NaAu$_{3}$TiS$_{4}$ (sodium gold titanium sulfide) (space group P$\bar{4}$3m) / LAK / hole conductivity effective mass (directional harmonic mean): 0.522 m_e
EuC2 (space group I4/mmm) / r²SCAN (remark: without LO-TO splitting) / highest optical phonon frequency at Γ: 1802 cm^-1; vs observed: EuC2 (C2/c): highest zone-centre phonon 1837 cm⁻¹ (powder, Raman)
KBiTi$_{2}$O$_{6}$ (potassium bismuth titanium oxide) (space group P4mm) / GGA-PBEsol / formation enthalpy: -2.5 eV atom⁻¹
Al$_{2}$Ga$_{3}$BN$_{6}$ (space group P3m1) / r²SCAN / CBM effective mass: 0.29 m_e